Computed values

When K3SbS4 (space group I-43m) is calculated with PBEsol, the atomic volume is 27.9 Å3/atom. In experiments on K3SbS4 (Cmc21), the volume is 29.12 Å³/atom (diffraction).
When VSe (space group P63/mmc) is calculated with PBE (remark: not the ground state; doubtful), the atomic volume is 17.8 Å3/atom. When VSe (P63/mmc) is measured, the volume is 16.59 Å³/atom (diffraction).